In3AlAs3P [R3m, No. 160] was studied in PET-OMat-S (machine-learned potential), where its formation enthalpy equals -0.29 eV atom⁻¹.

Sr2HfTiO6 [P4/mmm, No. 123] was studied in PW91, where its mean atomic volume equals 13.3 Å^3/atom.

Within mBJ, MgCdTe2 [I-42d, No. 122] (+3% [001] uniaxial strain) is found to have a calculated Eg^dir of 2.551 eV.

CaMgFeH6 [F-43m, No. 216] ((110) biaxial strain, ε = +0.75%) was studied in GGA-PBEsol, where its strain energy Es equals 0.223 meV per atom and its average in-plane stress (tensile positive) equals 1.118 GPa.

Within MACE-MPA-0 (machine-learned potential), SnSiC2 [P3m1] (-1.5% biaxial strain in the (0001) plane) (remark: without LO-TO splitting) is found to have a highest phonon wavenumber at q = 0 (without LO–TO splitting) of 714 cm-1.

Within GGA-PBEsol, cubic BaFeO3 is found to have a C44 of 119.0 GPa, a maximum site-projected spin moment of 2.798 Bohr magnetons, a polycrystalline Poisson's ratio ν (Hill average) of 0.238, a polycrystalline longitudinal elastic wave velocity vl of 6.489 km s⁻¹, a polycrystalline transverse sound velocity of 3.803 km s⁻¹ and an elastic Debye temperature θD of 552.0 K.

SnZnO2 [P4/mmm] was studied in PBE+U+D3(BJ), where its N(E) within ~0.2 eV of EF equals 0.224 states/eV per atom and its average electron speed at the Fermi level equals 6.129 10⁵ m/s.

Within MACE-MPA-0 (machine-learned potential), TiGeSi2O8 [P3m1] (remark: without LO-TO splitting) is found to have a highest phonon wavenumber at q = 0 (without LO–TO splitting) of 1121 cm-1.

Mn2PCl [P3m1, No. 156] (non-spin-polarized) was studied in GGA-PBEsol, where its mean atomic volume equals 12.8 Å^3/atom.

Within GGA-PBEsol, Hg2SSe [P3m1, No. 156] (in the Cd2SSe lattice) is found to have a mean distance to the closest neighbouring atom of 2.554 Å and an average distance from the Hg site to its 4 nearest neighbors of 2.583 Å.

InGa5Al2N8 [I-4m2] was studied in GGA-PBEsol, where its unit-cell parameter a equals 6.406 Å, its lattice parameter c equals 9.061 Å, its theoretical density equals 5.623 g/cc and its mean distance to the closest neighbouring atom equals 1.926 Å.

Within r²SCAN, Ge3Si [P3m1, No. 156] ((0001) biaxial strain, ε = +0.75%) is found to have a mean atomic volume of 22.3 Å^3/atom.

ZrSnSSe3 [P3m1, No. 156] ((0001) biaxial strain, ε = -1%) was studied in PBE+D3(BJ), where its mean atomic volume equals 24.1 Å^3/atom.

LiZnN [F-43m] (+0.8% biaxial strain in the (110) plane) was studied in PBE+D3, where its strain energy Es equals 1.315 meV per atom and its average in-plane stress (tensile positive) equals 2.459 GPa.

L12 PtCu3 was studied in vdW-DF-cx (remark: without LO-TO splitting), where its highest phonon wavenumber at q = 0 (without LO–TO splitting) equals 251 cm-1.

Within revPBE, LiCoPO4 [R-3] is found to have a maximum site-projected spin moment of 2.354 Bohr magnetons. When LiCoPO4 (olivine, Pnma) is measured, the ordered moment is 3.35 μB (for Co).

W2CuNiAl8 [P4/mmm] was studied in SevenNet-l3i5 (machine-learned potential), where its mean atomic volume equals 17.7 Å^3/atom.

Within MACE-MPA-0+D3(BJ) (machine-learned potential), LiBGeO4 [I-4] (+4.5% shear strain between [110] and [001]) is found to have a strain energy Es of 4.617 meV per atom and a shearing stress of 3.244 GPa.

V3Pb [P63/mmc, No. 194] was studied in PET-OMat-S (machine-learned potential), where its mean atomic volume equals 16.5 Å^3/atom. In experiments on V3Pb (Pm-3n), the volume is 15.04 Å³/atom (diffraction).

fluorite-type NiSi2 (-3% [001] uniaxial strain) was studied in GFN1-xTB (tight binding), where its mean atomic volume equals 15.0 Å^3/atom. Experiment gives unstrained NiSi2 (Fm-3m) a volume of 13.17 Å³/atom (diffraction).

Within SevenNet-l3i5 (machine-learned potential), InSbSeTe2 [Imm2, No. 44] ((001) biaxial strain, ε = +2.4%) is found to have a mean atomic volume of 30.9 Å^3/atom.

Within r²SCAN, In2AlSb3 [I-4m2, No. 119] is found to have a mean atomic volume of 33.2 Å^3/atom.

Within Stillinger-Weber (force field), Zn2SSe [R3m] is found to have a mean atomic volume of 21.4 Å^3/atom.

MnP-type ZrTe [Pnma, No. 62] was studied in GGA-PBEsol, where its N(E) within ~0.2 eV of EF equals 0.411 states/eV per atom.

Within r²SCAN, BaPbPBr [Pmm2, No. 25] is found to have a formation enthalpy of -0.97 eV atom⁻¹.

Within GGA-PBEsol, cubic double perovskite Sr2GaSbO6 ((110) biaxial strain, ε = -1%) is found to have a me* of 0.21 m0.

Within GW (G0W0 from PBEsol), Li2TaNbO6 [Amm2, No. 38] ((100) biaxial strain, ε = +3%) is found to have a calculated energy gap of 5.80 eV.

Within LDA, MgCd [Pm-3m, No. 221] is found to have a mean atomic volume of 19.5 Å^3/atom. Measurements on MgCd (Pmma) find a volume of 21.31 Å³/atom (diffraction).

IrCoSi4 [R-3m, No. 166] was studied in SevenNet-l3i5 (machine-learned potential), where its formation enthalpy equals -0.50 eV atom⁻¹.

spinel ZnAl2S4 was studied in HSE06@PBE, where its calculated Eg^dir equals 3.436 eV.

Within MACE-MPA-0+D3(BJ) (machine-learned potential), Sc2In2AlGaN6 [Pm, No. 6] is found to have a mean atomic volume of 10.9 Å^3/atom.

In2O2ClBr [Pmm2, No. 25] (under +1.5% shear between [100] and [001]) was studied in PBE+D3(BJ), where its strain energy Es equals 0.179 meV per atom and its shearing stress equals 0.184 GPa.